CoRu (No. 194), (20-23) surface plane / r²SCAN / workfunction 4.63 eV
MnTe2 (P-3m1), (0001) surface / r2SCAN+rVV10 / workfunction 5.05 eV
CuGeMn₄ (No. 123), (103) surface plane / r²SCAN / workfunction 4.33 eV
MoNi₃Ti₄ (No. 123), (301) surface plane, no spin / r²SCAN / workfunction 4.07 eV
Ni₉Sn (No. 83), (121) surface plane / r²SCAN / workfunction 4.77 eV
MoMn (Fd-3m), (311) surface / r²SCAN / workfunction 4.02 eV
LiFeCo2 (P4/mmm), (211) surface / r²SCAN / workfunction 3.19 eV
Co₂Cu₃Se₄ (No. 111), (100) surface plane / r²SCAN / workfunction 5.64 eV
Rh₂Sb₃Y₃ (No. 63), (010) surface plane / r²SCAN / workfunction 3.12 eV
PbPdSe (No. 198), (110) surface plane / r²SCAN / workfunction 4.31 eV
Mn₂Nb (No. 139), (211) surface plane / r2SCAN+rVV10 / workfunction 3.96 eV
ScAgSn (F-43m), (100) surface / r²SCAN / workfunction 3.73 eV
Mn₃Nb₂V (No. 166), (21-31) surface plane / r²SCAN / workfunction 3.89 eV
CoCrErSi₂ (No. 67), (311) surface plane / r²SCAN / workfunction 4.03 eV
zinc blende chromium monotelluride, (110) surface plane / r²SCAN / workfunction 5.01 eV
Sn₂Sr (No. 164), (11-22) surface plane / r²SCAN / workfunction 3.39 eV
La2MnAlSi2 (P-3m1), (10-14) surface / r²SCAN / workfunction 3.58 eV
FeTiW₂ (No. 225), (221) surface plane / r²SCAN / workfunction 4.05 eV
Al₂Hf₃SiTa₂ (No. 63), (210) surface plane / r²SCAN / workfunction 4.23 eV
O₆Re₂Ru (No. 60), (101) surface plane / r²SCAN / workfunction 5.61 eV
Ga₃La₂Ni (No. 191), (20-21) surface plane, no spin / r²SCAN / workfunction 3.57 eV
Cr2Mn3 (I4/mmm), (102) surface / r2SCAN+rVV10 / workfunction 3.87 eV
AlCCoMn₂ (No. 123), (111) surface plane / r²SCAN / workfunction 4.70 eV
Pr3Lu3CrSbTe (Pnnm), (130) surface / r²SCAN / workfunction 3.29 eV
BeMn₃Nb₂ (No. 194), (10-10) surface plane / r²SCAN / workfunction 4.31 eV
Nb2Mn3Si (P63/mmc), (11-20) surface / r²SCAN / workfunction 4.01 eV
CMnMo (No. 10), (10-1) surface plane / r²SCAN / workfunction 3.97 eV
AgPd₃Se (No. 205), (100) surface plane / r²SCAN / workfunction 4.77 eV
kagome FeSn (P6/mmm), (10-10) surface / r²SCAN / workfunction 4.32 eV [lab value: FeSn (hexagonal kagome (alternating Fe3Sn and Sn2 layers), P6/mmm): work function = 4.1 eV (film, (0001) face, secondary electron cut-off photoemission)]
AlO₂Pt₃ (No. 164), (10-12) surface plane / r²SCAN / workfunction 5.31 eV
As₄Nb₅ (No. 87), (120) surface plane / GGA-PBEsol / workfunction 4.00 eV
MnPd2Zn (Pmma), (110) surface / r²SCAN / workfunction 4.33 eV